Calculated properties

- rhombohedral Ba₂IrGa (R3m): rev-vdW-DF2 V/N 36 Å³/atom
- AgZn3GaS5 (P1): HSE06 V/N 21 Å³/atom
- B2 PdCu: r2SCAN V/N 13 Å³/atom; vs measured: volume = 13.34 Å³/atom (diffraction)
- tetragonal SmCo₂Ge₂ (I4/mmm): r2SCAN V/N 16 Å³/atom